DFT results

rev-vdW-DF2 run on zinc-blende GaN (space group F-43m) finished: unit-cell parameter a = 4.532 Å; vs lab value: a = 4.53 Å (zincblende)
OFR2 run on tetragonal silver gallium sulfide finished: unit-cell parameter a = 5.702 Å, c-axis length = 10.417 Å; vs lab value: a = 5.755, c = 10.28 Å (chalcopyrite, 298 K)
BLYP run on orthorhombic dinickel silicide (remark: it relaxed far from the starting structure) finished: unit-cell parameter a = 5.847 Å, unit-cell parameter b = 3.549 Å, c-axis length = 6.919 Å; vs lab value: a = 5.001, b = 3.727, c = 7.054 Å (powder, Guinier X-ray diffraction, on the paper's own axes)
HSEsol run on cesium lutetium selenide (CsLu7Se11) (space group #64) finished: unit-cell parameter a = 15.863 Å, unit-cell parameter b = 13.793 Å, c-axis length = 19.421 Å; vs lab value: a = 15.849, b = 13.858, c = 19.509 Å (293 K, diffraction, on the paper's own axes)
optB88-vdW run on strontium hydroxide (Sr(OH)2) (space group #62) finished: unit-cell parameter a = 9.866 Å, unit-cell parameter b = 3.908 Å, c-axis length = 6.045 Å
r²SCAN+rVV10 run on CaFeSi2O6 (space group #15) finished: unit-cell parameter a = 9.821 Å, unit-cell parameter b = 8.942 Å, c-axis length = 5.212 Å, lattice angle β = 104.14 degrees; vs lab value: a = 9.843, b = 9.007, c = 5.24 Å (1.4 K, powder neutron diffraction, on the paper's own axes)
revPBE run on HfMo2 (space group Fd-3m) finished: unit-cell parameter a = 7.605 Å; vs lab value: a = 7.56 Å (C15 Cu2Mg type)
r²SCAN run on beta-nickel monoaluminide finished: unit-cell parameter a = 2.860 Å; vs lab value: a = 2.887 Å (B2)
PBE+D3 run on brucite (magnesium hydroxide) finished: unit-cell parameter a = 3.159 Å, c-axis length = 4.609 Å; vs lab value: a = 3.14, c = 4.76 Å (four-circle X-ray diffraction)
r²SCAN run on β-barium orthotitanate finished: unit-cell parameter a = 6.173 Å, unit-cell parameter b = 7.719 Å, c-axis length = 11.914 Å, lattice angle β = 117.42 degrees
vdW-DF2 run on inverse spinel iron(II,III) oxide finished: unit-cell parameter a = 8.542 Å; vs lab value: a = 8.394 Å (inverse spinel)
optB88-vdW run on palmierite-type barium orthovanadate finished: unit-cell parameter a = 5.793 Å, c-axis length = 21.374 Å; vs lab value: a = 5.773, c = 21.339 Å (diffraction)
revPBE run on NdB4 (space group P4/mbm) finished: unit-cell parameter a = 7.271 Å, c-axis length = 4.141 Å; vs lab value: a = 7.219, c = 4.102 Å (tetragonal)
GGA-PBE run on half-Heusler HoNiSb finished: unit-cell parameter a = 6.336 Å; vs lab value: a = 6.262 Å (MgAgAs type (half-Heusler))
r²SCANh run on LiV3O8 (space group P21/m) finished: unit-cell parameter a = 6.670 Å, unit-cell parameter b = 3.538 Å, c-axis length = 11.706 Å, lattice angle β = 104.80 degrees
B3LYP run on barium yttrium indium telluride (Ba2YInTe5) (space group #36) finished: unit-cell parameter a = 4.623 Å, unit-cell parameter b = 20.949 Å, c-axis length = 14.685 Å; vs lab value: a = 4.514, b = 20.087, c = 14.093 Å (153 K, diffraction, on the paper's own axes)
r²SCAN+rVV10 run on BaV2O5(SeO3) (space group Pnma) finished: unit-cell parameter a = 13.845 Å, unit-cell parameter b = 5.355 Å, c-axis length = 8.909 Å; vs lab value: a = 13.929, b = 5.379, c = 8.985 Å (296 K, diffraction, on the paper's own axes)
r²SCAN run on NASICON-type RbTi2(PO4)3 finished: unit-cell parameter a = 8.335 Å, c-axis length = 23.659 Å; vs lab value: a = 8.29, c = 23.53 Å (295 K, diffraction)
r²SCAN+rVV10 run on rock-salt samarium monosulfide, 4f electrons not frozen in the core finished: unit-cell parameter a = 5.804 Å; vs lab value: a = 5.97 Å
optB86b-vdW run on aluminum bromide (AlBr3) (space group #14) finished: unit-cell parameter a = 7.455 Å, unit-cell parameter b = 6.906 Å, c-axis length = 10.067 Å, lattice angle β = 96.70 degrees
r²SCAN+rVV10 run on europium iron garnet (Eu3Fe5O12) (space group #230) finished: unit-cell parameter a = 12.436 Å; vs lab value: a = 12.498 Å (garnet)
rev-vdW-DF2 run on alpha-gadolinium finished: unit-cell parameter a = 3.578 Å, c-axis length = 5.706 Å; vs lab value: a = 3.634, c = 5.781 Å (α, hP2, 298 K)
rev-vdW-DF2 run on NaBrO3 (space group P213) finished: unit-cell parameter a = 6.694 Å; vs lab value: a = 6.706 Å
optB86b-vdW run on sodium molybdate (Na2MoO4) (space group #227) finished: unit-cell parameter a = 9.109 Å; vs lab value: a = 9.109 Å (298 K, time-of-flight neutron powder diffraction)
GGA-PBEsol run on colquiriite-type LiSAF finished: unit-cell parameter a = 5.079 Å, c-axis length = 10.239 Å; vs lab value: a = 5.07, c = 10.19 Å (single crystal)
SCAN run on fcc silver finished: unit-cell parameter a = 4.085 Å; vs lab value: a = 4.09 Å (fcc, 300 K, derived from recommended density)
r²SCAN+D3 run on A15 Mo3Al (space group #223) finished: unit-cell parameter a = 4.923 Å; vs lab value: a = 4.96 Å (cP8)
B3LYP run on rutile titanium dioxide (space group #136) finished: unit-cell parameter a = 4.621 Å, c-axis length = 2.962 Å; vs lab value: a = 4.59, c = 2.96 Å (powder, X-ray diffraction)
revPBE run on barium tin sulfide (BaSnS2) (space group #14) finished: unit-cell parameter a = 6.276 Å, unit-cell parameter b = 12.833 Å, c-axis length = 6.399 Å, lattice angle β = 93.26 degrees; vs lab value: a = 6.092, b = 12.162, c = 6.246 Å (monoclinic, P21/c setting, powder XRD, on the paper's own axes)
optB86b-vdW run on tin niobate (SnNb2O6) (space group #15) finished: unit-cell parameter a = 17.167 Å, unit-cell parameter b = 4.899 Å, c-axis length = 5.584 Å, lattice angle β = 91.11 degrees; vs lab value: SnNb2O6 (C2/c): a = 17.12 Å (film, 20 nm, X-ray diffraction, on the paper's own axes)
optB88-vdW run on intermetallic Mg2Cu (space group #70) finished: unit-cell parameter a = 5.256 Å, unit-cell parameter b = 9.023 Å, c-axis length = 18.228 Å; vs lab value: a = 5.29, c = 18.33 Å (on the paper's own axes)
RPBE run on β-magnesium molybdate (space group #12) finished: unit-cell parameter a = 10.534 Å, unit-cell parameter b = 9.569 Å, c-axis length = 7.164 Å, lattice angle β = 105.91 degrees